DFT results

barium tin telluride (Ba2SnTe3) in Pnma, #62
functional: r²SCAN+rVV10
bulk elastic modulus: 30 GPa

Mg2HgZnS4 in I-42m
functional: r²SCAN, without spin-orbit coupling, over all directions
CBM effective mass: 0.24 m0

InNbO4 in P2/c
functional: G0W0 from r²SCAN, before the exciton
one-shot GW bandgap before subtracting the exciton binding energy: 5.06 eV

lead titanium oxide (Pb3TiO5) in Pmmn, #59
functional: HSE06
calculated direct gap Eg^dir: 3.72 eV
calculated band gap with SOC: 3.20 eV

calcium gadolinium beryllium oxide (CaGd2BeO5) in Pna2_1, #33, (010)-oriented surface, slab: large
functional: the study of adsorption in HSE06 (starting from r²SCAN's structures)
HSE06 adsorption energy of OH: 0.03 eV

γ-Au5Zn8 in I-43m, (211) surface
functional: r²SCAN
remark: perhaps lowered by a distortion
surface energy per unit area: 0.96 J/m2

calcium zirconium oxide (CaZr4O9) in C2/m, #12
functional: HSE06
calculated VBM–CBM gap: 3.46 eV

titanium germanide (Ti2Ge) in P-62m, #189, (10-11)-oriented surface
functional: r²SCAN
surface energy per unit area: 2.15 J/m2

barium zirconium telluride (BaZrTe3) in Pnma, #62
functional: r²SCAN
cell volume per atom: 34.4 Å3/atom

Mn3Co4Al intermetallic in I4/mmm, #139
functional: r²SCAN
bulk elastic modulus: 202 GPa

Mg2CdSe3 in C2/c
functional: r²SCAN+rVV10
modulus of rigidity (G): 42 GPa
E: 105 GPa

zirconium boride (ZrB12) in Fm-3m, #225
functional: r²SCAN+rVV10
cell volume per atom: 7.8 Å3/atom
experimental value: volume 7.82 Å³/atom (293 K, diffraction)

bismuth zinc vanadium oxide (BiZn2VO6) in P-1, #2
functional: HSE06
calculated direct gap Eg^dir: 4.08 eV
experimental value: band gap 2.4 eV (powder, diffuse reflectance)

BaMg2N2 in P-3m1
functional: r²SCAN
magnetic moment: 0.00 Bohr magnetons per atom

MnCr2S4 in C2/m
functional: HSE06
calculated VBM–CBM gap: 1.85 eV

(101) Ag2CuPSe4 surface in I-4, #82
functional: r²SCAN
surface energy per unit area: 0.25 J/m2